Simulation summary

PBE+D3(BJ) run on TaSe2 (P6_3/mmc), Cl incorporated on the Se sublattice (Cl_Se), 1 in 16 finished: density of states within about 0.4 eV of the Fermi level = 0.565 states/eV per atom
HSE06@PBE run on HfZrO4 (Pc), neutral Hf-on-Zr antisite, 24-atom cell finished: calculated widest gap near the Fermi level = 5.786 eV, calculated gap between filled and empty levels = 5.786 eV
MACE-MPA-0 (machine-learned potential) run on CoNiAl2 (Cmcm) finished: formation energy = -0.6 eV per atom
r2SCAN run on SrCu2Sb2 (P4/nmm), (110) slab, 9.0 Å film finished: surface energy = 0.7 J/m²
r2SCAN run on HfTa2Si6 (C222), (001) slab, 6.6 Å film finished: surface energy = 2.5 J/m²
PBEsol run on Y2ScAlN4 (R3m) finished: bulk modulus = 192 GPa
PBEsol run on SiGe (R-3m), (11-20) slab, 5.9 Å film, hydrogen-capped finished: electron affinity = 3.3 eV
PBE run on Sb2AsPO10 (C2), Bi incorporated on the Sb sublattice (Bi_Sb), 1 in 4 finished: substitution energy = 2.2 eV
PBEsol+D3(BJ) run on CdSb (Pbca), (100) slab, 12.8 Å film finished: calculated band gap = 0.6 eV; vs expt.: bulk CdSb (Pbca): band gap 0.45 eV (298 K)
PBEsol+D3(BJ) run on InAlAs2 (Cm) finished: electron effective mass = 0.05 electron masses
rSCAN run on MgLiBi (F-43m), (110) surface, 9.3 Å film (remark: doubtful: it includes the strain energy of another functional's geometry) finished: surface energy = -0.2 J/m²
PBE0@PBE run on BaCd2P2 (P-3m1), (10-11) surface, 3.4 Å film finished: calculated band gap = 2.4 eV; vs expt.: bulk BaCd2P2 (P-3m1): band gap 1.51 eV (extrapolated with Varshni's formula, for 0 K, by photoluminescence)
GFN1-xTB (tight binding) run on NbS2, Te incorporated on the S sublattice (Te_S) in a sheet, 1 in 24 finished: density of states within about 0.4 eV of the Fermi level = 0.743 states/eV per atom
PBEsol run on ScTaC2 (R-3m), (11-20) slab, 7.9 Å film finished: mean distance to the nearest neighbour = 2.153 Å, distance between the film's outermost nuclei = 6.324 Å, shortest distance between two atoms = 2.056 Å
LDA run on InGaSe2 (P-3m1), neutral missing Ga atom (v_Ga), 32-atom cell, from the pure elements (remark: doubtful: it includes the strain energy of another functional's geometry) finished: formation energy = 2.3 eV
LDA run on CrFeBr6 (R3), atomically thin sheet, 1 layer (remark: not the ground state) finished: electron affinity = 6.3 eV